Simulation summary

[GGA-PBEsol] hexagonal lanthana (space group P-3m1): total (electronic + ionic) dielectric constant = 26; vs expt.: static permittivity 30 (approximate value)
[GGA-PBEsol] NbZrHf2O8 (space group Amm2), +4.5% [001]/[010] shear strain: ⟨d_NN⟩ = 2.047 Å, shortest center-to-vertex distance in the Hf coordination polyhedron = 2.036 Å, longest Hf bond length in the first coordination shell = 2.565 Å
[LAK] Al2ScYN4 (space group Pmm2): m_e* = 0.40 m0
[GGA-PBEsol] GaCr3 (space group Pm-3n): atomic volume = 12 Å³ per atom; vs expt.: volume 12.58 Å³/atom (diffraction)
[GGA-PBEsol] SnIn3Cu2Ag2 (space group Pmm2) (remark: doubtful: it includes the strain energy of another functional's geometry): formation enthalpy = 0.0 eV atom⁻¹
[GW (G₀W₀@PBE)] Ga3InSe3S (space group P3m1), at a pressure of 4 GPa: calculated smallest direct gap = 1.619 eV
[PBE+D3(BJ)] MoYSe3 (space group P3m1), [11-20] axis strained uniaxially by +0.75%: atomic volume = 26 Å³ per atom
[HSEsol] Sc2InN3 (space group P-3m1): calculated energy band gap = 2.1 eV
[GGA-PBEsol] platinum diarsenide (space group Pnnm): formation enthalpy = -0.5 eV atom⁻¹; vs expt.: PtAs2 (Pa-3): formation enthalpy -175.7 kJ/mol, or -0.6071 eV/atom (powder, 298 K, torsion effusion decomposition pressures)
[GGA-PBE] TaSi4Ge5 (space group I-4m2): density of states within about 0.2 eV of the Fermi energy = 0.435 states/eV per atom
[BLYP] SrTiO3 (space group R3m): m_e* = 1.00 m0; vs expt.: SrTiO3 (Pm-3m): electron mass 1.5 mₑ (a cyclotron mass, at a low temperature, by quantum oscillations, on electron-doped single crystals)
[PET-OMat-S (machine-learned potential)] Mo5W3N8 (space group P3m1), +1% equibiaxial strain in (0001): atomic volume = 10 Å³ per atom
[GW (G₀W₀@LDA)] caesium bismuthide (space group Fm-3m), at a pressure of 2 GPa: calculated energy band gap = 1.4 eV; vs expt.: Cs3Bi (phase not stated) at ambient pressure: band gap 0.55 eV
[PET-OMat-S (machine-learned potential)] hcp Re (space group P63/mmc), +0.8% uniaxial strain along [1-100]: atomic volume = 15 Å³ per atom; vs expt.: unstrained Re (P63/mmc): volume 14.71 Å³/atom (diffraction)
[GLLB-SC] lead metaniobate (space group R3): hole effective mass m_h* harmonically averaged over directions = 2.679 m0
[MACE-MPA-0 (machine-learned potential)] Na2PO8Cl (space group P3), [0001] axis strained uniaxially by +3%: E(ε) − E(0) = 1.887 meV per atom, σ (uniaxial, tension positive) = 0.875 GPa
[GGA-PBEsol] Si2GeC (space group Cm), +2% [010] uniaxial strain, lateral dimensions fixed: ⟨d_NN⟩ = 2.048 Å, shortest center-to-vertex distance in the C coordination polyhedron = 1.903 Å, longest C bond length in the first coordination shell = 2.059 Å
[r²SCAN] GeSiO4 (space group C2221) (remark: without LO-TO splitting): highest optical phonon frequency at Γ = 1120 cm^-1
[PET-OMat-S (machine-learned potential)] FeKSe2 (space group C2/c), -1.5% equibiaxial strain in (001) (remark: not the ground state): E(ε) − E(0) = 1.102 meV per atom, mean biaxial stress (tension positive) = -0.444 GPa
[revTPSS] wurtzite zinc(II) oxide, +0.75% equibiaxial strain in (0001): calculated energy band gap = 0.7 eV; vs expt.: unstrained ZnO (P63mc): band gap 3.44 eV (0 K, direct)
[GGA-PBEsol] LiBSiO4 (space group I-4): total (electronic + ionic) dielectric constant = 6
[HSE06@PBE] InAl5N6 (space group P31m): calculated energy band gap = 4.3 eV
[GGA-PBEsol] AlB2Sb2P (space group P3m1): density of states within about 0.4 eV of the Fermi energy = 0.225 states/eV per atom
[DFT-LDA] MgGeO2 (space group P4/nmm): m_e* = 0.47 m0